{"compound": "CS₂", "space_group": "No. 136", "system": "at 3 GPa", "method": "r2SCAN+rVV10", "volume [Å³ per atom]": 21.0}
{"compound": "NbW2MoSe8", "space_group": "P3m1", "method": "optB86b-vdW", "volume [Å³ per atom]": 20.9}
{"compound": "YTi₂N₃", "space_group": "No. 139", "method": "PBEsol", "volume [Å³ per atom]": 11.0}
{"compound": "GaAlP2", "space_group": "P3m1", "system": "-1% biaxial strain in the (0001) plane", "method": "PBEsol", "volume [Å³ per atom]": 20.0}
{"compound": "HfPdAg", "space_group": "No. 107", "method": "CHGNet 0.3.0 (machine-learned potential)", "volume [Å³ per atom]": 18.1}
{"compound": "MnNiV₂O₇", "space_group": "No. 5", "system": "-1.5% uniaxial strain along [001]", "method": "MACE-MPA-0 (machine-learned potential)", "remark": "not the ground state", "volume [Å³ per atom]": 12.8}
{"compound": "Ba₃ZrTi₂O₉", "space_group": "No. 38", "system": "-1% biaxial strain in the (001) plane", "method": "rigid-ion Morse (force field)", "remark": "doubtful", "volume [Å³ per atom]": 13.3}
{"compound": "Ta₃Ru₂CN₄", "space_group": "No. 156", "method": "HSE06", "volume [Å³ per atom]": 10.7}
{"compound": "PbCrS₂", "space_group": "No. 129", "method": "PBEsol", "volume [Å³ per atom]": 21.2}
{"compound": "Pd2TeSeS2", "space_group": "P1", "system": "-1% biaxial strain in the (001) plane", "method": "r2SCAN", "volume [Å³ per atom]": 23.0}
{"compound": "Sr2Rh4NiP3", "space_group": "P-4m2", "system": "+1% biaxial strain in the (100) plane", "method": "PBEsol", "volume [Å³ per atom]": 16.5}
{"compound": "LaCuSb₂O₇Cl", "space_group": "No. 123", "system": "at 12 GPa", "method": "SevenNet-l3i5 (machine-learned potential)", "volume [Å³ per atom]": 14.0}
{"compound": "LiZr3C2", "space_group": "P63/mmc", "method": "r2SCAN", "volume [Å³ per atom]": 17.4}
{"compound": "Cd₅MnPt₆", "space_group": "No. 71", "method": "r2SCAN", "volume [Å³ per atom]": 16.7}
{"compound": "In₃NP₂", "space_group": "No. 156", "system": "+1.6% biaxial strain in the (0001) plane", "method": "revTPSS", "volume [Å³ per atom]": 22.8}
{"compound": "KAuPSe3", "space_group": "C2/m", "system": "-1.2% uniaxial strain along [100]", "method": "MACE-MPA-0 (machine-learned potential)", "volume [Å³ per atom]": 28.1}
{"compound": "V₂CoNiSi₂", "space_group": "No. 115", "system": "-0.5% biaxial strain in the (001) plane", "method": "PBEsol", "volume [Å³ per atom]": 13.0}
{"compound": "Ca2HfBiO6", "space_group": "R3", "method": "PBEsol", "volume [Å³ per atom]": 13.8}
{"compound": "Rb₂ZnCdAs₂", "space_group": "No. 115", "method": "SCAN", "volume [Å³ per atom]": 27.6}
{"compound": "AlInB8P6Sb4", "space_group": "Pm", "system": "-2% uniaxial strain along [010]", "method": "r2SCAN", "volume [Å³ per atom]": 16.2}
{"compound": "Pu", "space_group": "No. 70", "method": "HISS", "remark": "doubtful: it relaxed to a cell whose proportions differ from the given one's by over 8%", "volume [Å³ per atom]": 17.2, "observed": "Pu (P21/m): volume = 20.04 Å³/atom (diffraction)"}
{"compound": "SnGe₄Si₇", "space_group": "No. 156", "system": "-1.5% biaxial strain in the (0001) plane", "method": "GFN1-xTB (tight binding)", "volume [Å³ per atom]": 22.9}
{"compound": "Lu2NBi", "space_group": "P4/nmm", "system": "at 2 GPa", "method": "r2SCAN", "volume [Å³ per atom]": 21.3}
{"compound": "ZnB₂C₈N₈", "space_group": "No. 164", "method": "PET-MAD-S 1.6+D3(BJ) (machine-learned potential)", "volume [Å³ per atom]": 15.1}
{"compound": "NiAg₅", "space_group": "No. 65", "method": "r2SCAN", "volume [Å³ per atom]": 16.1}
{"compound": "Ta₅TiSi₈", "space_group": "No. 38", "method": "PET-OMAD-S (machine-learned potential)", "volume [Å³ per atom]": 14.9}
{"compound": "Li₂Ta₂SeTe₃", "space_group": "No. 156", "method": "PBEsol", "volume [Å³ per atom]": 20.8}
{"compound": "Pb₂TiSnO₆", "space_group": "No. 225", "method": "r2SCAN", "volume [Å³ per atom]": 12.9}
{"compound": "MgHg₃S₂Se₂", "space_group": "No. 160", "method": "PBEsol", "volume [Å³ per atom]": 26.5}
{"compound": "Hf5Si3", "space_group": "P63/mcm", "method": "PBEsol", "volume [Å³ per atom]": 18.0}
{"compound": "Sc₅NiAg₄", "space_group": "No. 123", "method": "MS1", "volume [Å³ per atom]": 19.1}
{"compound": "Ba4Zr3O10", "space_group": "I4/mmm", "system": "at 4 GPa", "method": "PBEsol", "volume [Å³ per atom]": 15.0}